First-principles data

With r²SCAN, we obtain for marcasite-type ruthenium diantimonide a cell volume per atom of 21.5 Å^3/atom. As measured, RuSb2 (Pnnm) has a volume of 21.05 Å³/atom (diffraction).

Calculations on A-type lanthanum oxide with r2SCAN+D4 yield a cell volume per atom of 16.3 Å^3/atom. When La2O3 (Ia-3) is measured, the volume is 18.62 Å³/atom (diffraction).

With r2SCAN0, we obtain for Heusler GaMnRu2 a cell volume per atom of 13.3 Å^3/atom.

With BLYP, we obtain for kamiokite (Mo3Fe2O8) a cell volume per atom of 11.6 Å^3/atom. As measured, it has a volume of 11.16 Å³/atom (diffraction).

Calculations on CuMnO2 (space group C2/m) with r2SCAN+D3 yield a cell volume per atom of 11.3 Å^3/atom. When it is measured, the volume is 11.38 Å³/atom (diffraction).

Calculations on Ti2CS (space group P63/mmc) with BEEF-vdW yield a cell volume per atom of 12.5 Å^3/atom. When it is measured, the volume is 12.49 Å³/atom (diffraction).

With vdW-DF-cx, we obtain for hexagonal yttrium orthoaluminate a cell volume per atom of 11.8 Å^3/atom. As measured, it has a volume of 12.34 Å³/atom (diffraction).

Calculations on α-tungsten hexachloride with RPBE (remark: it relaxed far from the starting structure) yield a cell volume per atom of 44.8 Å^3/atom. Experimentally, it has a volume of 25.50 Å³/atom (diffraction).

Calculations on cubic zirconia with HSE06 yield a cell volume per atom of 10.9 Å^3/atom. Experiment gives it a volume of 10.99 Å³/atom (diffraction).

Calculations on Re4Si7 (space group No. 8) with r2SCAN+D4 yield a cell volume per atom of 13.6 Å^3/atom.

With LDA, we obtain for wulfenite (lead molybdate) (space group No. 88) a cell volume per atom of 14.1 Å^3/atom. Measurements on it find a volume of 14.88 Å³/atom (diffraction).

Calculations on Sb2O5 (antimony pentoxide) (space group No. 15) with r2SCAN0 yield a cell volume per atom of 11.2 Å^3/atom. Measurements on Sb2O5 (C2/c) find a volume of 11.37 Å³/atom (diffraction).